1. Pb2S3 (space group #62), compare: mixture: PBEsol V0 (PBEsol) 25.07 A^3/atom, PBEsol formation enthalpy ΔHf at 0 K -0.296 eV atom⁻¹
2. SrSi6ON8 (space group #44): r2SCAN magnetic moment 0.00 μ_B/atom
3. TlBaBiSnTe5 (space group #36): r²SCAN+rVV10 E_f -0.68 eV atom⁻¹
4. RbLuMg3Se5 (space group #186): r2SCAN V/N 27.7 A^3/atom
5. LiGa (space group #194): r2SCAN V/N 16.9 A^3/atom; vs experimental value: LiGa (Fd-3m): volume = 14.54 Å³/atom (diffraction)
6. NaCaYF6 (space group #143): r²SCAN+rVV10 E_f -4.14 eV atom⁻¹
7. Li2MoO2 (space group Immm): r²SCAN+U V/N 10.9 A^3/atom
8. AgFeCl3 (space group #9): r²SCAN+rVV10 density 4.36 g/cm3, energy above the lowest-energy combination of other phases 25 meV per atom, cohesive energy Ec 3.34 eV atom⁻¹
9. LuCu2Si2 (space group #139): r2SCAN E_f -0.57 eV atom⁻¹
10. Li3YCl6 (space group #146): r²SCAN+rVV10 E_f -2.34 eV atom⁻¹
11. SrCrAs (space group #129): HSE06 electronic band gap at the HSE06 level 0.20 eV
12. ordered BaMn2Sb0.5P1.5 (space group #99): r²SCAN+rVV10 density 5.24 g/cm3, energy above the lowest-energy combination of other phases 20 meV per atom, cohesive energy Ec 4.13 eV atom⁻¹
13. Li2SrP4O12 (space group #5): HSE06 calculated band gap Eg 7.35 eV
14. CsSrOsO4 (space group #129): r2SCAN highest magnetic moment on any atom 1.05 μ_B, μ0M 0.00 T, energetic preference for ferromagnetism over the lowest-lying alternative ordering -164 meV per magnetic atom
15. Na2Fe3Cl8 (space group #160): PBE magnetic moment 0.00 μ_B/atom
16. NaBeAlF6 (space group #216): r2SCAN E_f -3.45 eV atom⁻¹